Formula & lab value & Functional & Cell length a [Å] & b lattice parameter [Å] & Unit cell dimension c [Å] \\
\hline
perovskite terbium manganite & a = 5.838 Å (295 K, neutron diffraction, on the paper's own axes) & PBE & 5.944 & 7.369 & 5.297 \\